Calculated properties

Experiment gives CaS (Fm-3m) a static permittivity of 9.3. According to RPBE, rock-salt CaS (Fm-3m) has a static dielectric constant of 13.0.
As measured, GaP (F-43m) has a C44 of 70.5 GPa (cubic, single crystal). At the HSE06 level, zinc-blende gallium(III) phosphide (#216) shows an elastic constant C33 of 141 GPa, an elastic constant C44 of 72.4 GPa and an elastic constant C66 of 72.4 GPa.
In the lab, LaAlO3 (R-3c) shows a = 3.792 Å (pseudocubic perovskite, single crystal, pseudocubic cell). According to PBEsol, rhombohedral perovskite LAO has a lattice constant a of 5.353 Å and a lattice constant c of 13.049 Å.
Experiment gives DyAs (Fm-3m) a formation enthalpy of -78.1 kcal/mol (NaCl structure). At the LAK level, B1 dysprosium arsenide shows a formation energy of -1.63 eV/atom.
Experimentally, NiP2 (C2/c) has a = 6.374, b = 5.616, c = 5.629 Å (single crystal, 100 K, single-crystal X-ray diffraction, on the paper's own axes). At the PBE0 level, monoclinic nickel diphosphide (#15) shows a lattice constant a of 6.468 Å, a lattice constant b of 5.568 Å, a lattice constant c of 5.595 Å and a cell angle β of 119.12 degrees.
According to r²SCANh, InNbO4 (P2/c) has a formation energy of -2.52 eV/atom.
In the lab, Eu2O2(SO4) (C2/c) shows a volume of 12.36 Å³/atom (diffraction). According to LAK, europium oxysulfate (#15) has a volume of 12.8 Å³/atom.
As measured, Cu2MnAl (Fm-3m) has an ordered moment of 4 μB (Heusler, for Mn). According to AM05, L21 Cu<sub>2</sub>MnAl has a spin moment of Mn of 3.23 μB.
At the SCAN level, chromium germanium carbide MAX phase shows a volume of 11.8 Å³/atom.
When CuB2O4 (I-42d) is measured, the refractive index is 1.75 (at 589 nm) and the size of the birefringence is 0.0031 (at 800 nm, 293 K, static birefringence at the 1.55 eV probe energy). At the r²SCAN with independent particles and HSE06's gap, at 589 nm level, santarosaite (copper metaborate) (at the r2SCAN geometry) shows a refractive index of 1.80 and a birefringence of 0.0517.
When MgCu2 (Fd-3m) is measured, the formation enthalpy is -33.55 kJ/mol (298 K). At the HSE06 level, C15 MgCu<sub>2</sub> shows a formation energy of -0.13 eV/atom.
Experiment gives CaSi2O5 (C2/c) a bulk modulus of 178.2 GPa (titanite structure, A2/a, isothermal, high-pressure phase, K' fixed at 4, high-pressure X-ray diffraction). At the HSE06 level, titanite-type CaSi<sub>2</sub>O<sub>5</sub> shows a bulk modulus of 179 GPa.
As measured, KBr (Fm-3m) has a zone-centre LO phonon of 168 cm⁻¹ (Raman scattering). According to r²SCAN+D4, rock-salt KBr (Fm-3m) has a highest phonon at Γ with LO-TO splitting of 165 cm⁻¹ and a LO phonon at Γ of 165 cm⁻¹.
As measured, YVO4 (I41/amd) has a = 7.12, c = 6.29 Å (zircon). According to LDA, wakefieldite (yttrium orthovanadate) has a lattice constant a of 7.036 Å and a lattice constant c of 6.186 Å.
As measured, Ba4Ga4SnSe12 (P-421c) has a volume of 28.69 Å³/atom (153 K, diffraction). At the revPBE+D3 level, Ba4Ga4SnSe12 (P-421c) shows a volume of 28.2 Å³/atom.
In experiments on Bi2Ga4O9 (Pbam), the bulk modulus is 102 GPa (synchrotron powder XRD in diamond anvil cell). According to vdW-DF2, Bi<sub>2</sub>Ga<sub>4</sub>O<sub>9</sub> (#55) has a bulk modulus of 82 GPa.
According to HSE06, TlAgSe<sub>2</sub> (#162) has a formation energy of 0.12 eV/atom.
According to B3LYP, AlB2-type erbium disilicide has a volume of 19.3 Å³/atom.
According to r²SCAN0, cesium sodium bismuth chloride (#225) has a formation energy of -1.87 eV/atom.
When Bi12GeO20 (I23) is measured, a = 10.146 Å (body-centred cubic). At the LAK level, Bi<sub>12</sub>GeO<sub>20</sub> (#197) shows a lattice constant a of 10.367 Å.
At the HSE06 level, La<sub>3</sub>Ni (#62) shows a lattice constant a of 7.157 Å, a lattice constant b of 10.322 Å and a lattice constant c of 6.710 Å.
In experiments on TaPd3 (I4/mmm), the volume is 15.01 Å³/atom (diffraction). According to PET-OMATPES (a learned potential that was trained on r²SCAN), at its own relaxed structure and not DFT's, D022 TaPd<sub>3</sub> (#139) has a volume of 15.2 Å³/atom.
In experiments on CaFeSi2O6 (C2/c), the bulk modulus is 120 GPa (hedenbergite). According to r²SCAN0, hedenbergite (CaFeSi<sub>2</sub>O<sub>6</sub>) has a bulk modulus of 122 GPa.
As measured, CsYHgSe3 (Cmcm) has a band gap of 2.54 eV (single crystal, (001) face, single-crystal optical absorption). At the PBE0 level, CsYHgSe<sub>3</sub> (#63) (lattice parameters and atomic positions from r2SCAN+rVV10) shows a calculated least direct gap of 3.01 eV.
Experimentally, RbClO3 (R3m) has a volume of 17.51 Å³/atom (diffraction). At the rev-vdW-DF2 level, rubidium chlorate (#160) shows a volume of 17.2 Å³/atom.
In experiments on KOH (P21/c), a = 5.947 Å (77 K, neutron powder diffraction, on the paper's own axes). According to MS2, potassium hydroxide (#14) has a lattice constant a of 5.694 Å, a lattice constant b of 3.947 Å, a lattice constant c of 7.875 Å and a cell angle β of 110.67 degrees.
Experiment gives CaZnOS (P63mc) a band gap of 4.27 eV (powder, diffuse reflectance). According to G0W0 from r²SCAN, plus r²SCAN's shift by spin-orbit coupling, calcium zinc oxysulfide (#186) (at the r2SCAN geometry) has a calculated least direct gap of 4.54 eV.
Experiment gives BaO (Fm-3m) a band gap of 4.0 eV (rocksalt). According to LC-ωPBE, rock-salt barium monoxide (at the r2SCAN geometry) has a calculated band gap of 8.55 eV.
In experiments on Tl4CdI6 (P4/mnc), the band gap is 2.8 eV (direct). According to evGW0, Tl<sub>4</sub>CdI<sub>6</sub> (#128) (lattice parameters and atomic positions from r2SCAN+rVV10) has a calculated band gap of 3.43 eV.
As measured, Ni3Sn4 (C2/m) has a shear modulus of 45 GPa, a Young's modulus of 136 GPa and a Poisson's ratio of 0.33 (monoclinic). According to revPBE, Ni<sub>3</sub>Sn<sub>4</sub> (#12) has an isotropic shear modulus of 44.9 GPa, an isotropic Young's modulus of 116 GPa, an isotropic Poisson's ratio of 0.291, an elastic constant C11 of 164 GPa, an elastic constant C12 of 59.7 GPa and an elastic constant C13 of 56.4 GPa.
As measured, BiTeI (P3m1) has a formation enthalpy of -82.58 kJ/mol (298 K, EMF data of Aliev and Babanly 2008). At the BEEF-vdW level, bismuth telluride iodide (#156) shows a formation energy of -0.38 eV/atom.
In experiments on Sb2S3 (Pnma), a = 11.284, b = 3.822, c = 11.203 Å (diffraction, on the paper's own axes). At the vdW-DF2 level, stibnite Sb2S3 (Pnma) shows a lattice constant a of 12.108 Å, a lattice constant b of 4.009 Å and a lattice constant c of 11.822 Å.